Calculations on a substitutional tin impurity at the hafnium site (site 2 of 2) in trigonal Hf$_{2}$ZrSe$_{3}$Te$_{3}$ [P3m1, #156] (substituted fraction x = 1/8) with r2SCAN yield a density of states within about 0.4 eV of the Fermi level of 0.181 states/eV per atom.

Calculations on L12 AgAu$_{3}$ [Pm$\bar{3}$m, #221] with PET-OMat-S (machine-learned potential) yield a formation energy of -0.1 eV/atom.

Calculations on an isolated sheet of SnPbSSe with LDA (remark: doubtful) yield an electron affinity of 3.7 eV.

Calculations on Mg2GeSiN4 [Pc] with PET-OMAD-S (machine-learned potential) yield a formation energy of -1.0 eV/atom.

With LDA, we obtain for orthorhombic PdSi a lattice constant a of 5.509 Å, a lattice constant b of 3.440 Å, a lattice constant c of 6.028 Å, a density of 7.821 g/cm³, a mean distance to the nearest neighbour of 2.412 Å and a shortest distance between two atoms of 2.412 Å. In experiments on it, a = 5.617, b = 3.391, c = 6.153 Å (diffraction, on the paper's own axes) and the density is 7.69 g/cm³.

Calculations on NbS2Cl2 [C2/m] with PET-MAD-S 1.6+D3(BJ) (machine-learned potential) yield a volume of 21 Å³/atom. Experimentally, it has a volume of 21.90 Å³/atom (diffraction).

With PBE, we obtain for P substituting for O (3-fold site) in MgTiO3 [C2/m] (1 in 18) a net spin moment of the cell of 1 μB and a largest spin moment on one atom of 0.349 μB.

Calculations on a substitutional yttrium impurity at the hafnium site (site 1 of 2) in orthorhombic ordered Hf$_{0.75}$Zr$_{0.25}$O$_{2}$ [Pmm2, #25] (substituted fraction x = 1/6) with PBE (remark: doubtful: the moment doesn't fit the electron count, so bands are partly filled on this k-mesh) yield a calculated widest gap near the Fermi level of 4.330 eV and a calculated gap between filled and empty levels of 0.000 eV.